Calculated properties

Compound & Space group & System & Method & Result & experiment \\
\hline
alpha-GeSe & Pnma & atomically thin sheet, 3 layers & rev-vdW-DF2 & conduction band minimum below the vacuum level 3.84 eV & GeSe (Pnma): electron affinity = 4.27 eV (ionisation energy less the band gap) \\
(110) tetragonal CoAgAl2 surface & P4/mmm & 8.2 Å film & DFT-LDA & magnetic moment per atom 0.00 μ_B/atom & - \\